MoSSe [P-6m2] | r2SCAN+rVV10 | calculated energy band gap: 0.73 eV; vs experimental value: MoSSe (P3m1): optical gap 1.78 eV (film, 1 layer, 0 K, photoluminescence of the neutral exciton)
K2GdCdSb2 [Pmc21] | PBE+U | highest spin moment of any atom: 7.030 μB